Calculated properties

PBEsol0 gives calcium hafnate (CaHfO3) in R3c a lowest Γ-point phonon frequency excluding acoustic modes (imaginary reported as negative) of 165.2 1/cm.

MACE-MPA-0 (machine-learned potential) predicts that KSeAsS in Cc has a G_H of 3.97 GPa, a Hill Young's modulus E_H of 10.54 GPa, a ν (Hill average) of 0.327, a polycrystalline longitudinal sound velocity of 2.364 km/s, a polycrystalline transverse sound velocity of 1.198 km/s and a Debye characteristic temperature from elastic data of 123.7 K.

HISS gives LaCuAl3 intermetallic in I4mm a lowest Γ-point phonon frequency excluding acoustic modes (imaginary reported as negative) of 114.3 1/cm.

PBEsol+U+D3(BJ)-ATM gives Mg6ZrO8 (magnesium zirconium oxide) in Fm-3m (remark: doubtful) a hole effective mass (harmonic mean over directions) of 1.968 m_e.

DFT-r2SCAN predicts that Ba2SrGa2 intermetallic in P-3m1 has a computed band gap E_g of 0.00 eV.

B1WC gives MgAg2GeSe4 in I-4 (+0.8% uniaxial strain along [100]) a computed minimum direct band gap of 1.513 eV, an elastic strain energy of 0.126 meV/atom and a uniaxial stress (tension positive) of 0.223 GPa.

In experiments on BaZrN2 (P4/nmm), the smallest direct gap is 1.99 eV (298 K, diffuse reflectance). sX-LDA gives BaZrN2 (barium zirconium nitride) in P4/nmm a computed minimum direct band gap of 1.734 eV.

DFT-r2SCAN gives MgCd2Sn intermetallic in P4/mmm a bulk modulus B of 53 GPa.

r2SCAN+D3(BJ) gives Ga4InN5 in Immm a hole effective mass (harmonic mean over directions) of 0.613 m_e.

r2SCAN+D4 predicts that GaAl3P3Sb in Pmm2 (remark: doubtful) has a hole effective mass (harmonic mean over directions) of 0.368 m_e.

DFT (LDA) predicts that MgRh2B2 (magnesium rhodium boride) in I4/mmm has a heat of formation of -0.47 eV per atom.

optB88-vdW predicts that V3Si5Ge in C2 (remark: doubtful: it includes the strain energy of another functional's geometry) has a VGe2–VSi2 mixing energy (P6222 endmembers as reference) of 16.07 meV/atom.

DFT-PBEsol gives SrRhFeB2 (strontium rhodium iron boride) in I-4m2 an elastic constant C33 of 134.2 GPa, an elastic constant C44 of 31.35 GPa, a ν (Hill average) of 0.252, a polycrystalline longitudinal sound velocity of 5.191 km/s, a polycrystalline transverse sound velocity of 2.987 km/s and a Debye characteristic temperature from elastic data of 401.6 K.

sX-LDA predicts that CdHgZn2S4 in Cm (+1.5% uniaxial strain along [010]) has a computed minimum direct band gap of 1.762 eV.

DFT-PBEsol gives LaRhCo2 in R-3m a lowest Γ-point phonon frequency excluding acoustic modes (imaginary reported as negative) of 65.01 1/cm.

PET-MAD-S 1.6 (machine-learned potential) gives Hg5S3Se2 in R3m (remark: without LO-TO splitting) a highest phonon wavenumber at q = 0 (without LO–TO splitting) of 267 1/cm.